DFT results

Within SevenNet-l3i5 (machine-learned potential), MoFe2InN (space group P4/mmm) (remark: without LO-TO splitting) is found to have a top optical phonon of 415 cm⁻¹.

CdS2SeZn2 (space group C222) (+1.5% (001) biaxial strain) was studied in TASK, where its calculated band gap equals 2.14 eV.

Within vdW-DF2, AlN3SiSr (space group P21) is found to have a volume of 13.1 Å³ per atom.

Within GGA-PBEsol, Sn2O3 (space group P21/c) (-0.75% biaxial strain in the (001) plane) (remark: without LO-TO splitting) is found to have a top optical phonon of 631 cm⁻¹.

Within LDA, Cu2Mg2O5Zn (space group Imm2) is found to have a density of states within about 0.2 eV of the Fermi level of 0.302 states/eV per atom, a spin polarisation near the Fermi level of -96.22 % and a largest spin moment on one atom of 0.565 μB.

Within GGA-PBEsol, ordered CuBS1.5Se0.5 (space group C2) (+1% (001) biaxial strain) is found to have an energy relative to the unstrained cell of 1.858 meV/atom and a mean in-plane stress, positive in tension of 2.047 GPa.

Within PET-MAD-S 1.6 (machine-learned potential), Na2SrSbH (space group P4/mmm) is found to have a lowest optical phonon at the zone centre (negative if imaginary) of 74.96 cm⁻¹.

Within r²SCAN, CLa2N2O2 (space group P-3m1) is found to have a volume of 16.6 Å³ per atom.

BaO5SiSr2 (space group Fmmm) was studied in r²SCAN, where its mean distance from Sr to its 8 nearest neighbours equals 2.792 Å.

Within GGA-PBEsol, pyrite-type MgO2 is found to have an energy of formation of -1.76 eV per atom. In experiments on MgO2 (Pa-3), the formation enthalpy is -2.152 eV/atom (298 K).

ordered K0.5Na0.5AgTe (space group P-3m1) was studied in HLE17, where its mean electron mass equals 0.15 electron masses.

Within HSE, GeMoSi (space group P3212) (-0.75% (0001) biaxial strain) is found to have a calculated smallest direct gap of 1.033 eV, an energy relative to the unstrained cell of 1.985 meV/atom and a mean in-plane stress, positive in tension of -3.092 GPa.

Within MACE-MPA-0+D3(BJ) (machine-learned potential), Cl6HgPt (space group C2/m) (under uniaxial strain of +3% in the [001] direction, other dimensions fixed) is found to have an energy relative to the unstrained cell of 2.096 meV/atom and a uniaxial stress, positive in tension of 0.844 GPa.

CsF6PRb2 (space group R3) was studied in mBEEF, where its calculated smallest direct gap equals 5.252 eV.

CaZnGa2Al (space group I-4m2) (+3% biaxial strain in the (001) plane, other dimensions held) was studied in r2SCAN+SOC, where its density of states within about 0.2 eV of the Fermi level equals 0.221 states/eV per atom, its energy relative to the unstrained cell equals 15.74 meV/atom and its mean in-plane stress, positive in tension equals 4.119 GPa.

Cu2MgS2Se2Ti (space group Fmm2) was studied in PET-OMat-S+D3(BJ) (machine-learned potential), where its volume equals 20.6 Å³ per atom.

Ga2In3Rh (space group Immm) was studied in r²SCAN, where its density equals 8.098 g/cm³, its mean distance to the nearest neighbour equals 2.742 Å, its lattice constant a equals 3.024 Å, its lattice constant b equals 4.772 Å, its lattice constant c equals 16.67 Å and its mean distance from the In site to its first shell of neighbours equals 3.284 Å.

Cd6Te4SSe (space group Cm) was studied in HSE, where its volume equals 32.4 Å³ per atom.

ordered CuIn0.5Ga0.5Te2 (space group I-4) was studied in r²SCAN (remark: doubtful), where its static permittivity equals 12.5.

Within HSE, CaCdO2 (space group R-3m) is found to have a calculated band gap of 3.30 eV. As measured, Cd0.5Ca0.5O (alloy, Fm-3m) has an optical gap of 2.83 eV.

Within GGA-PBEsol, Al2Hf3In3 (space group P-62m) is found to have a bulk modulus of 101 GPa.

Within GGA-PBEsol, Au2Te2S (space group C2/m) (remark: without LO-TO splitting) is found to have a top optical phonon of 305 cm⁻¹.

Within r2SCAN+D3(BJ), Sr2TeI2 (space group P-3m1) (-1% biaxial strain in the (0001) plane) is found to have a calculated band gap of 3.07 eV.

CaO (uniaxial [110] strain of +1.5%) was studied in r²SCAN, where its volume equals 14.0 Å³ per atom. In the lab, unstrained CaO (Fm-3m) shows a volume of 13.95 Å³/atom (298 K, diffraction).